Relaxed structures from a DFT study of Ag on B's site in BN (F-43m)

They can include metastable forms and reference structures, such as a clean host or a free molecule. Learned potentials proposed many of the starting structures, and made any amorphous part.

A periodic cell (AgB63N64, charge +1, net moment 3 μB), relaxed in DD-RSH-CAM:
128
Lattice="-7.2194 0 7.2194 0 7.2194 7.2194 -7.2194 7.2194 0" pbc="T T T"
B -3.61 3.609 0.002
Ag -7.219 7.219 0.009
B -3.615 1.809 1.809
B -5.41 3.604 1.809
B -1.809 3.614 1.809
B -3.605 5.41 1.809
N -2.707 2.706 2.706
N -4.512 4.512 2.706
N -6.32 6.319 2.707
N -8.119 8.118 2.707
B -3.61 0.004 3.611
B -5.411 1.809 3.605
B -1.809 1.808 3.615
B -7.215 3.608 3.612
B -3.609 3.609 3.61
B -0.003 3.61 3.611
B -9.029 5.409 3.625
B -5.411 5.41 3.615
B -1.809 5.41 3.604
B -7.219 7.219 3.618
B -3.609 7.214 3.611
B -5.41 9.029 3.625
N -4.512 2.707 4.51
N -6.316 4.512 4.511
N -2.707 4.511 4.51
N -8.123 6.315 4.512
N -4.513 6.315 4.512
N -9.926 8.123 4.512
N -6.316 8.122 4.512
N -8.123 9.925 4.511
B -3.604 1.809 5.41
B -9.03 3.623 5.412
B -5.41 3.614 5.41
B -1.809 3.604 5.411
B -10.816 5.408 5.412
B -7.218 5.416 5.417
B -3.615 5.41 5.411
B -9.022 7.22 5.417
B -5.417 7.217 5.417
B -7.221 9.022 5.417
B -3.623 9.029 5.412
B -5.409 10.815 5.412
N -6.319 2.709 6.317
N -8.122 4.513 6.315
N -4.513 4.512 6.314
N -9.925 6.316 6.315
N -6.317 6.316 6.316
N -2.71 6.318 6.317
N -11.729 8.12 6.317
N -8.122 8.121 6.316
N -4.513 8.121 6.315
N -9.926 9.925 6.314
N -6.316 9.925 6.315
N -8.12 11.729 6.317
B -7.219 3.616 7.22
B -3.61 3.609 7.214
B -9.022 5.416 7.222
B -5.416 5.416 7.219
B -10.821 7.219 7.22
B -7.219 7.219 7.221
B -3.617 7.218 7.22
B -9.022 9.022 7.219
B -5.416 9.022 7.222
B -12.584 9.074 7.227
B -7.22 10.821 7.219
B -9.075 12.583 7.227
N -8.119 2.709 8.118
N -9.926 4.512 8.121
N -6.316 4.513 8.121
N -11.729 6.319 8.118
N -8.121 6.316 8.121
N -4.513 6.316 8.121
N -9.925 8.122 8.121
N -6.317 8.121 8.121
N -2.71 8.119 8.118
N -8.122 9.925 8.121
N -4.513 9.925 8.121
N -11.701 9.956 8.126
N -9.956 11.701 8.126
N -6.32 11.728 8.118
N -13.33 8.327 8.323
N -8.328 13.33 8.323
B -5.41 3.624 9.031
B -7.221 5.415 9.024
B -3.625 5.409 9.031
B -9.022 7.218 9.023
B -5.416 7.22 9.024
B -10.814 9.028 9.031
B -7.218 9.022 9.023
B -9.029 10.813 9.032
B -12.582 7.229 9.075
B -14.427 9.075 9.075
B -7.231 12.582 9.075
B -9.076 14.428 9.075
N -8.123 4.512 9.924
N -9.926 6.315 9.924
N -6.316 6.316 9.924
N -8.122 8.121 9.924
N -4.513 8.123 9.925
N -9.926 9.925 9.927
N -6.316 9.926 9.924
N -11.732 11.732 9.927
N -11.701 8.124 9.955
N -13.534 9.957 9.955
N -8.123 11.7 9.956
N -9.957 13.533 9.956
B -5.41 5.41 10.817
B -7.219 7.219 10.822
B -9.028 9.028 10.817
B -10.829 10.828 10.832
N -8.12 6.318 11.727
N -9.954 8.124 11.703
N -6.319 8.12 11.727
N -11.732 9.926 11.732
N -8.125 9.954 11.703
N -13.534 11.703 11.703
N -9.926 11.731 11.732
N -11.704 13.533 11.703
B -9.073 7.227 12.584
B -7.229 9.073 12.584
B -14.429 12.584 12.584
B -12.584 14.43 12.584
N -8.32 8.319 13.334
N -13.338 13.338 13.334
N -9.954 9.954 13.536
N -11.704 11.703 13.536
B -9.075 9.074 14.427
B -12.583 12.583 14.427

A periodic cell (AgB63N64, net moment 2 μB), relaxed in DD-RSH-CAM with forces of up to 0.13 eV/Å left:
128
Lattice="-7.2194 0 7.2194 0 7.2194 7.2194 -7.2194 7.2194 0" pbc="T T T"
B -3.615 1.805 1.809
B -5.413 3.602 1.81
B -1.806 3.616 1.81
B -3.604 5.413 1.809
N -2.708 2.707 2.709
N -4.511 4.511 2.709
N -6.319 6.319 2.705
N -8.119 8.119 2.705
B -5.418 1.8 3.618
B -1.807 1.806 3.613
B -3.61 3.609 3.613
B -9.027 5.41 3.619
B -5.412 5.412 3.613
B -1.801 5.419 3.618
B -7.219 7.219 3.61
B -3.611 7.221 3.609
B -5.411 9.028 3.619
B -7.217 10.828 3.609
N -4.513 2.705 4.515
N -6.316 4.514 4.511
N -2.706 4.513 4.515
N -8.121 6.316 4.511
N -4.513 6.317 4.511
N -9.925 8.121 4.511
N -6.317 8.121 4.51
N -8.122 9.924 4.511
B -9.034 3.623 5.41
B -5.415 3.612 5.414
B -10.816 5.404 5.411
B -7.219 5.415 5.416
B -3.611 5.416 5.415
B -9.024 7.219 5.416
B -5.415 7.219 5.416
B -10.828 9.021 5.415
B -7.22 9.023 5.416
B -3.622 9.034 5.411
B -9.023 10.826 5.415
B -5.404 10.814 5.41
N -6.323 2.714 6.319
N -8.123 4.516 6.315
N -4.513 4.514 6.314
N -9.923 6.315 6.316
N -6.318 6.318 6.316
N -2.711 6.323 6.32
N -11.728 8.114 6.32
N -8.121 8.12 6.316
N -4.515 8.123 6.315
N -9.925 9.924 6.314
N -6.315 9.921 6.315
N -8.116 11.724 6.32
B -7.222 3.616 7.222
B -3.61 3.609 7.215
B -9.024 5.415 7.223
B -5.416 5.416 7.22
B -10.824 7.216 7.222
B -7.219 7.219 7.222
B -3.614 7.222 7.222
B -9.023 9.021 7.22
B -5.415 9.023 7.223
B -12.593 9.066 7.229
B -7.216 10.821 7.222
B -3.61 10.829 7.218
B -9.065 12.591 7.229
N -8.124 2.72 8.12
N -9.925 4.514 8.125
N -6.317 4.517 8.122
N -11.722 6.315 8.119
N -8.121 6.318 8.122
N -4.515 6.317 8.122
N -9.923 8.121 8.122
N -6.318 8.12 8.122
N -2.716 8.123 8.119
N -8.122 9.921 8.123
N -4.513 9.923 8.125
N -11.704 9.954 8.123
N -9.954 11.703 8.123
N -6.315 11.718 8.12
N -13.347 8.314 8.312
N -8.31 13.343 8.312
B -5.411 3.623 9.029
B -7.221 5.417 9.029
B -3.622 5.411 9.028
B -9.022 7.218 9.028
B -5.416 7.219 9.028
B -10.817 9.027 9.028
B -7.218 9.021 9.028
B -9.027 10.815 9.029
B -12.591 7.229 9.06
B -14.428 9.07 9.061
B -7.23 12.587 9.061
B -9.067 14.428 9.06
N -8.123 4.516 9.93
N -9.924 6.316 9.929
N -6.317 6.316 9.927
N -11.706 8.123 9.948
N -8.122 8.122 9.927
N -4.515 8.121 9.929
N -9.927 9.926 9.922
N -6.316 9.922 9.93
N -13.535 9.953 9.949
N -11.73 11.731 9.922
N -8.123 11.704 9.949
N -9.952 13.534 9.949
B -7.219 7.219 10.836
B -9.03 9.03 10.819
B -10.829 10.828 10.827
B -7.221 10.829 10.829
B -12.628 12.627 10.819
B -10.828 14.436 10.829
N -8.114 6.324 11.74
N -9.962 8.127 11.696
N -6.325 8.113 11.74
N -11.732 9.924 11.725
N -8.127 9.963 11.695
N -13.531 11.694 11.696
N -9.925 11.733 11.725
N -11.696 13.53 11.696
B -9.068 7.262 12.603
B -7.262 9.071 12.603
B -14.396 12.586 12.602
B -12.59 14.395 12.603
N -8.351 8.355 13.356
N -13.306 13.301 13.355
N -9.97 9.971 13.535
N -11.688 11.686 13.535
Ag -7.221 7.22 14.391
B -9.079 9.081 14.41
B -12.579 12.576 14.41

A periodic cell (AgB63N64, charge -2), relaxed in DD-RSH-CAM:
128
Lattice="-7.2194 0 7.2194 0 7.2194 7.2194 -7.2194 7.2194 0" pbc="T T T"
N -2.706 2.705 2.704
N -4.514 4.513 2.704
N -6.322 6.321 2.713
N -8.117 8.116 2.713
B -3.61 3.609 3.61
B -5.421 5.421 3.607
B -7.219 7.219 3.605
B -9.018 9.017 3.608
N -4.513 2.705 4.512
N -6.316 4.513 4.512
N -2.706 4.513 4.512
N -8.123 6.315 4.514
N -4.513 6.316 4.512
N -9.925 8.122 4.513
N -6.316 8.123 4.514
N -8.122 9.925 4.513
B -5.421 3.607 5.422
B -7.221 5.412 5.414
B -3.606 5.421 5.422
B -9.026 7.218 5.414
B -5.413 7.22 5.414
B -10.832 9.017 5.422
B -7.218 9.025 5.414
B -9.018 10.832 5.422
N -6.321 2.714 6.32
N -8.123 4.515 6.315
N -4.513 4.513 6.316
N -9.923 6.315 6.315
N -6.318 6.317 6.317
N -2.714 6.321 6.321
N -11.725 8.117 6.32
N -8.121 8.121 6.317
N -4.515 8.123 6.315
N -9.925 9.925 6.316
N -6.316 9.923 6.315
N -8.117 11.724 6.32
B -7.219 3.603 7.221
B -9.026 5.412 7.219
B -5.413 5.412 7.222
B -10.835 7.219 7.221
B -7.219 7.219 7.22
B -3.604 7.218 7.221
B -9.026 9.026 7.222
B -5.413 9.025 7.219
B -10.829 10.828 7.23
B -7.22 10.835 7.221
B -12.61 9.049 7.267
B -9.048 12.608 7.267
N -8.117 2.714 8.116
N -9.925 4.513 8.121
N -6.315 4.515 8.122
N -11.725 6.321 8.116
N -8.121 6.317 8.12
N -4.515 6.315 8.122
N -9.923 8.122 8.122
N -6.318 8.12 8.12
N -2.714 8.116 8.116
N -8.123 9.923 8.122
N -4.513 9.925 8.121
N -11.694 9.963 8.121
N -9.964 11.693 8.122
N -6.322 11.724 8.116
N -13.321 8.338 8.34
N -8.337 13.319 8.34
B -9.018 3.606 9.018
B -10.832 5.421 9.018
B -7.218 5.412 9.027
B -9.026 7.22 9.027
B -5.413 7.217 9.027
B -12.611 7.265 9.049
B -14.393 9.047 9.049
B -10.823 9.03 9.033
B -7.221 9.026 9.027
B -3.607 9.017 9.018
B -12.627 10.834 9.033
B -9.031 10.823 9.033
B -5.421 10.831 9.018
B -10.834 12.626 9.033
B -7.265 12.61 9.049
B -9.047 14.392 9.049
N -8.122 4.513 9.924
N -9.925 6.316 9.924
N -6.316 6.315 9.922
N -8.123 8.123 9.922
N -4.513 8.122 9.924
N -9.927 9.927 9.927
N -6.316 9.925 9.924
N -11.731 11.73 9.927
N -11.694 8.122 9.964
N -13.536 9.964 9.964
N -8.122 11.692 9.964
N -9.965 13.535 9.964
B -9.018 5.421 10.833
B -10.83 7.23 10.83
B -7.219 7.219 10.836
B -12.627 9.031 10.836
B -9.031 9.031 10.825
B -5.421 9.017 10.832
B -14.428 10.828 10.83
B -10.829 10.828 10.831
B -7.23 10.829 10.83
B -12.626 12.626 10.825
B -9.031 12.626 10.836
B -10.828 14.428 10.83
N -8.117 6.321 11.723
N -9.965 8.122 11.692
N -6.321 8.117 11.723
N -11.73 9.927 11.73
N -8.122 9.964 11.693
N -13.536 11.692 11.692
N -9.927 11.73 11.73
N -11.693 13.535 11.693
B -9.049 7.266 12.61
B -10.835 9.031 12.628
B -7.266 9.049 12.611
B -12.626 10.823 12.628
B -9.032 10.834 12.628
B -14.391 12.608 12.611
B -10.823 12.626 12.628
B -12.609 14.391 12.61
N -8.343 8.344 13.316
N -13.314 13.313 13.316
N -9.965 9.965 13.535
N -11.692 11.692 13.535
Ag -7.219 7.219 14.428
B -9.047 9.047 14.394
B -10.829 10.828 14.428
B -12.61 12.609 14.393

A periodic cell (AgB63N64, charge -1, net moment 1 μB), relaxed in DD-RSH-CAM with forces of up to 0.14 eV/Å left:
128
Lattice="-7.2194 0 7.2194 0 7.2194 7.2194 -7.2194 7.2194 0" pbc="T T T"
N -2.707 2.706 2.706
N -4.513 4.511 2.706
N -6.318 6.315 2.72
N -8.122 8.12 2.719
B -3.61 3.609 3.611
B -5.415 5.412 3.616
B -7.22 7.218 3.614
B -9.025 9.023 3.616
B -5.409 9.028 3.618
N -4.514 2.705 4.513
N -6.316 4.51 4.515
N -2.705 4.513 4.513
N -8.124 6.314 4.515
N -4.512 6.314 4.515
N -9.928 8.122 4.514
N -6.315 8.122 4.515
N -8.123 9.925 4.514
B -5.419 3.605 5.42
B -7.22 5.411 5.417
B -3.606 5.416 5.42
B -9.027 7.217 5.417
B -5.412 7.218 5.417
B -10.833 9.019 5.419
B -7.22 9.025 5.417
B -9.021 10.83 5.42
N -6.325 2.707 6.32
N -8.125 4.512 6.314
N -4.513 4.511 6.317
N -9.927 6.313 6.313
N -6.318 6.316 6.317
N -2.708 6.323 6.32
N -11.732 8.113 6.319
N -8.122 8.12 6.317
N -4.513 8.123 6.314
N -9.927 9.924 6.318
N -6.314 9.924 6.313
N -8.115 11.728 6.321
B -7.223 3.605 7.221
B -9.027 5.412 7.22
B -5.414 5.413 7.222
B -10.834 7.215 7.221
B -7.22 7.218 7.221
B -3.605 7.221 7.222
B -12.612 9.046 7.245
B -9.025 9.023 7.221
B -5.413 9.024 7.22
B -10.83 10.827 7.223
B -7.217 10.83 7.221
B -9.046 12.609 7.25
N -8.121 2.71 8.117
N -9.927 4.511 8.12
N -6.316 4.512 8.122
N -11.729 6.318 8.117
N -8.123 6.316 8.119
N -4.513 6.314 8.122
N -9.927 8.122 8.122
N -6.318 8.12 8.119
N -2.711 8.118 8.117
N -11.708 9.949 8.123
N -8.124 9.924 8.122
N -4.513 9.924 8.12
N -9.953 11.704 8.123
N -6.32 11.725 8.117
N -13.356 8.305 8.34
N -8.306 13.347 8.348
B -9.023 3.609 9.02
B -10.83 5.415 9.02
B -7.22 5.413 9.025
B -9.025 7.218 9.025
B -5.414 7.218 9.025
B -10.822 9.026 9.032
B -7.219 9.023 9.025
B -3.61 9.021 9.02
B -12.632 10.835 9.032
B -9.028 10.82 9.033
B -5.417 10.827 9.02
B -10.837 12.629 9.033
B -12.602 7.239 9.066
B -14.418 9.058 9.066
B -7.245 12.597 9.066
B -9.058 14.412 9.067
N -8.123 4.511 9.922
N -9.927 6.315 9.923
N -6.314 6.313 9.921
N -8.125 8.123 9.921
N -4.513 8.121 9.922
N -9.928 9.926 9.922
N -6.316 9.925 9.923
N -11.732 11.729 9.922
N -11.702 8.119 9.956
N -13.538 9.956 9.957
N -8.121 11.697 9.959
N -9.96 13.536 9.958
B -9.02 5.418 10.829
B -10.83 7.222 10.828
B -7.219 7.218 10.828
B -9.032 9.031 10.821
B -5.42 9.018 10.828
B -14.435 10.826 10.827
B -10.83 10.827 10.828
B -7.225 10.829 10.827
B -12.627 12.625 10.821
B -9.031 12.625 10.838
B -10.828 14.432 10.828
N -8.118 6.32 11.719
N -9.965 8.12 11.689
N -6.322 8.117 11.719
N -11.733 9.924 11.727
N -8.121 9.966 11.686
N -13.538 11.691 11.688
N -9.927 11.73 11.728
N -11.693 13.535 11.688
B -9.053 7.266 12.596
B -10.835 9.031 12.625
B -7.268 9.056 12.594
B -12.626 10.822 12.625
B -9.033 10.833 12.625
B -14.392 12.601 12.596
B -10.824 12.624 12.625
B -12.605 14.389 12.594
N -8.337 8.344 13.316
N -13.319 13.315 13.316
N -9.967 9.965 13.533
N -11.694 11.691 13.533
Ag -7.222 7.216 14.421
B -9.056 9.056 14.39
B -10.83 10.828 14.429
B -12.604 12.6 14.39

A periodic cell (AgB63N64, charge +4), relaxed in DD-RSH-CAM:
128
Lattice="-7.2194 0 7.2194 0 7.2194 7.2194 -7.2194 7.2194 0" pbc="T T T"
B -1.862 1.862 0.013
B -3.609 3.609 0.018
B -5.356 5.356 0.013
Ag -7.219 7.219 0.05
B -3.62 1.816 1.813
B -5.403 3.599 1.814
B -1.816 3.619 1.814
B -3.6 5.402 1.813
B -1.868 0.016 1.858
B -0.012 1.869 1.86
B -7.207 5.349 1.86
B -5.351 7.202 1.859
N -2.707 2.707 2.704
N -4.512 4.511 2.704
N -6.324 6.321 2.701
N -8.115 8.116 2.701
B -3.612 0.032 3.613
B -5.402 1.817 3.596
B -1.815 1.816 3.616
B -7.19 3.606 3.614
B -3.61 3.609 3.606
B -0.029 3.612 3.613
B -9.027 5.409 3.637
B -5.404 5.402 3.616
B -1.817 5.402 3.596
B -7.219 7.219 3.625
B -3.607 7.187 3.613
B -5.412 9.028 3.637
N -4.51 2.708 4.506
N -6.314 4.511 4.508
N -2.709 4.51 4.506
N -8.122 6.316 4.511
N -4.512 6.312 4.508
N -9.926 8.126 4.508
N -6.317 8.121 4.511
N -8.125 9.927 4.508
B -5.365 0.033 5.358
B -3.598 1.816 5.399
B -7.189 1.853 5.358
B -9.027 3.627 5.421
B -5.402 3.621 5.399
B -1.817 3.597 5.399
B -10.81 5.411 5.422
B -7.215 5.418 5.419
B -3.621 5.402 5.399
B -0.031 5.365 5.358
B -9.02 7.222 5.418
B -5.418 7.215 5.418
B -1.854 7.185 5.358
B -7.223 9.019 5.418
B -3.628 9.027 5.422
B -5.412 10.811 5.421
N -6.316 2.711 6.314
N -8.12 4.512 6.316
N -4.511 4.511 6.309
N -9.925 6.317 6.316
N -6.316 6.316 6.315
N -2.711 6.315 6.314
N -11.727 8.122 6.314
N -8.123 8.122 6.315
N -4.513 8.12 6.316
N -9.928 9.927 6.31
N -6.319 9.925 6.316
N -8.123 11.727 6.314
B -5.356 1.862 7.186
B -7.218 3.628 7.219
B -3.61 3.609 7.176
B -9.02 5.418 7.225
B -5.418 5.419 7.216
B -1.863 5.356 7.186
B -10.81 7.219 7.218
B -7.219 7.219 7.22
B -3.629 7.218 7.218
B -9.02 9.019 7.216
B -5.419 9.02 7.224
B -7.22 10.809 7.219
N -8.116 2.708 8.115
N -9.927 4.511 8.122
N -6.315 4.513 8.121
N -11.731 6.321 8.115
N -8.122 6.316 8.121
N -4.513 6.316 8.121
N -9.926 8.122 8.121
N -6.317 8.121 8.121
N -2.708 8.116 8.115
N -8.123 9.925 8.121
N -4.512 9.926 8.122
N -11.7 9.958 8.149
N -9.958 11.699 8.149
N -6.322 11.73 8.115
N -13.309 8.347 8.32
N -8.349 13.31 8.319
B -5.415 3.637 9.032
B -7.224 5.419 9.02
B -3.637 5.415 9.031
B -9.02 7.214 9.02
B -5.419 7.223 9.02
B -10.801 9.023 9.031
B -7.215 9.019 9.02
B -9.023 10.801 9.032
N -8.124 4.511 9.925
N -9.928 6.313 9.925
N -6.317 6.317 9.925
N -8.121 8.12 9.925
N -4.511 8.125 9.925
N -9.925 9.924 9.932
N -6.314 9.927 9.925
N -11.733 11.733 9.933
N -11.7 8.14 9.958
N -13.52 9.96 9.959
N -8.138 11.697 9.959
N -9.958 13.517 9.957
B -5.417 5.415 10.811
B -7.219 7.219 10.809
B -9.021 9.022 10.811
B -10.829 10.829 10.836
N -8.123 6.316 11.724
N -9.946 8.139 11.712
N -6.316 8.122 11.724
N -11.73 9.928 11.738
N -8.138 9.944 11.714
N -13.52 11.713 11.714
N -9.928 11.729 11.738
N -11.712 13.518 11.712
N -8.304 8.301 13.333
N -13.354 13.355 13.333
N -9.948 9.948 13.531
N -11.709 11.708 13.531

A periodic cell (AgB63N64, charge +4, net moment 2 μB), relaxed in DD-RSH-CAM with forces of up to 0.11 eV/Å left:
128
Lattice="-7.2194 0 7.2194 0 7.2194 7.2194 -7.2194 7.2194 0" pbc="T T T"
B -1.866 0.015 1.85
B -1.816 3.617 1.808
B -3.602 5.403 1.807
B -5.361 7.198 1.85
B -0.018 1.86 1.851
N -2.712 2.705 2.707
N -4.515 4.508 2.708
N -6.325 6.316 2.7
N -8.122 8.116 2.7
B -3.614 0.016 3.607
B -1.818 1.811 3.612
B -7.206 3.606 3.607
B -3.613 3.606 3.605
B -0.021 3.607 3.607
B -5.41 5.402 3.612
B -1.815 5.405 3.602
B -7.223 7.216 3.614
B -3.613 7.197 3.607
B -5.415 9.025 3.623
N -4.515 2.705 4.511
N -6.32 4.511 4.511
N -2.712 4.508 4.511
N -8.125 6.314 4.507
N -4.519 6.312 4.51
N -9.927 8.12 4.51
N -6.321 8.118 4.507
N -8.126 9.921 4.511
B -5.361 0.004 5.36
B -3.603 1.81 5.401
B -7.219 1.859 5.359
B -5.41 3.616 5.401
B -1.817 3.596 5.401
B -7.222 5.415 5.408
B -3.624 5.403 5.401
B -0.008 5.354 5.359
B -9.024 7.216 5.408
B -5.422 7.216 5.408
B -1.866 7.209 5.36
B -7.224 9.017 5.408
B -3.633 9.029 5.406
B -5.412 10.807 5.405
N -6.324 2.708 6.316
N -8.126 4.51 6.316
N -4.519 4.511 6.312
N -9.929 6.313 6.316
N -6.322 6.314 6.317
N -2.716 6.317 6.316
N -11.73 8.116 6.316
N -8.125 8.118 6.317
N -4.518 8.119 6.316
N -9.928 9.921 6.312
N -6.32 9.922 6.316
N -8.122 11.724 6.316
B -5.366 1.853 7.188
B -7.224 3.623 7.216
B -3.614 3.606 7.184
B -9.024 5.415 7.211
B -5.422 5.416 7.212
B -1.861 5.36 7.188
B -10.816 7.215 7.215
B -7.223 7.216 7.207
B -3.63 7.217 7.215
Ag -0.004 7.216 7.213
B -9.024 9.017 7.213
B -5.422 9.017 7.21
B -1.875 9.088 7.216
B -7.223 10.809 7.215
B -3.614 10.826 7.219
B -5.352 12.564 7.216
N -8.126 2.709 8.117
N -9.93 4.509 8.126
N -6.321 4.51 8.123
N -11.73 6.312 8.117
N -8.126 6.313 8.127
N -4.517 6.314 8.123
N -9.93 8.118 8.123
N -6.32 8.119 8.127
N -2.717 8.12 8.117
N -11.71 9.949 8.139
N -8.126 9.922 8.123
N -4.517 9.923 8.126
N -9.956 11.702 8.139
N -6.32 11.723 8.117
N -13.339 8.317 8.31
N -8.327 13.334 8.31
B -5.417 3.629 9.028
B -7.224 5.415 9.016
B -3.636 5.409 9.027
B -9.023 7.216 9.016
B -5.423 7.216 9.016
B -10.81 9.023 9.027
B -7.223 9.017 9.016
B -3.625 9.029 9.027
B -9.029 10.803 9.028
B -5.411 10.815 9.027
B -7.21 12.572 9.071
N -8.127 4.51 9.929
N -9.93 6.312 9.929
N -6.32 6.313 9.931
N -11.711 8.13 9.947
N -8.127 8.119 9.93
N -4.517 8.121 9.93
N -13.53 9.949 9.947
N -9.93 9.922 9.925
N -6.319 9.922 9.929
N -11.736 11.729 9.925
N -8.136 11.703 9.947
N -9.955 13.521 9.947
B -5.414 5.406 10.809
B -7.223 7.216 10.816
B -9.032 9.027 10.809
B -5.413 9.027 10.822
B -10.833 10.826 10.824
B -9.031 12.626 10.842
N -8.122 6.317 11.736
N -9.959 8.131 11.705
N -6.325 8.115 11.736
N -11.737 9.922 11.728
N -8.137 9.952 11.705
N -13.529 11.7 11.705
N -9.929 11.729 11.728
N -11.707 13.521 11.705
B -9.035 10.845 12.625
B -10.814 12.623 12.625
N -8.342 8.333 13.342
N -13.324 13.318 13.342
N -9.962 9.955 13.532
N -11.704 11.697 13.532
